Q: What does r²SCAN give for MgYB4 (P6/mmm) (1 + 1 superlattice)?
A: The electrical resistivity at 300 K is 32.0 μΩ-cm.

Q: What does TM give for PtNiCo2La2As4 (C222)?
A: The near-Fermi-level density of states (DOS, window half-width ≈ 0.4 eV) is 0.602 states/eV per atom, the degree of spin polarisation around EF is -21.60 % and the highest spin magnetic moment among all atomic sites is 1.160 Bohr magnetons.

Q: What does PET-OMAD-S (machine-learned potential) give for Zn2La2PSbO2 (P4mm) (-1.5% uniaxial strain along [100]) (remark: without LO-TO splitting)?
A: The highest optical phonon frequency at Γ is 377 1/cm.

Q: What does GGA-PBEsol give for Al5CoY (P4/mmm) (+2% uniaxial strain along [100])?
A: The lowest Γ-point phonon frequency excluding acoustic modes (imaginary reported as negative) is 151.8 1/cm.

Task: estimate the GGA-PBEsol result for Ga4BAs5 (R3m) (+0.5% uniaxial strain along [11-20]).
Answer: lowest Γ-point phonon frequency excluding acoustic modes (imaginary reported as negative) 45.36 1/cm

Task: estimate the r2SCAN+D3(BJ) result for Nb2S (P4/nmm) (+3% uniaxial strain along [110]) (remark: without LO-TO splitting).
Answer: highest optical phonon frequency at Γ 323 1/cm

Task: estimate the LDA result for InGeGaTe3 (I4mm).
Answer: average volume per atom 26.1 Å^3/atom

Q: What does PET-MAD-S 1.6 (machine-learned potential) give for Li4PdY (F-43m) (remark: without LO-TO splitting)?
A: The highest optical phonon frequency at Γ is 565 1/cm.

Q: What does PET-OMAD-S (machine-learned potential) give for GeSi3 (R-3) (-0.5% biaxial strain in the (0001) plane)?
A: The strain energy is 0.346 meV per atom and the avg. in-plane stress (+ = tension) is -0.611 GPa.

Q: What does HSE06+BSE give for CaWO4 (P2/c) (-1.6% biaxial strain in the (100) plane)?
A: The binding energy of the lowest zero-momentum exciton is 1.392 eV, the energy of the lowest optically active exciton is 4.050 eV and the index of refraction n at a wavelength of 589 nm accounting for electron-hole attraction is 2.131.
When unstrained CaWO4 (I41/a) is measured, the refractive index is 1.94 (at 420 nm).

Task: estimate the GGA-PBEsol result for SrLi2GeS4 (I-42m) (remark: without LO-TO splitting).
Answer: highest optical phonon frequency at Γ 390 1/cm

Task: estimate the r2SCAN+rVV10 result for SnPtRhSc (I-4m2).
Answer: average volume per atom 16.8 Å^3/atom

Q: What does r²SCAN give for BiAgNa2 (Cmcm)?
A: The ρ is 5.493 g/cm^3, the mean distance to the closest neighbouring atom is 3.011 Å, the lattice constant a is 9.388 Å, the lattice constant b is 8.057 Å, the cell length c is 5.801 Å and the mean Bi-site bond distance (CN = 2) is 2.799 Å.

Q: What does GGA-PBEsol give for RuSn2 (I4/mcm) (+2% biaxial strain in the (110) plane)?
A: The average volume per atom is 19.7 Å^3/atom.
In the lab, unstrained RuSn2 (I4/mcm) shows a volume of 19.37 Å³/atom (diffraction).

Q: What does r2SCAN-L give for Ta3Pd2 (I4/mmm)?
A: The calculated energy band gap is 0.00 eV.

Task: estimate the HSE result for Al2Pd2MgBa (P-3m1) (remark: without LO-TO splitting).
Answer: highest optical phonon frequency at Γ 306 1/cm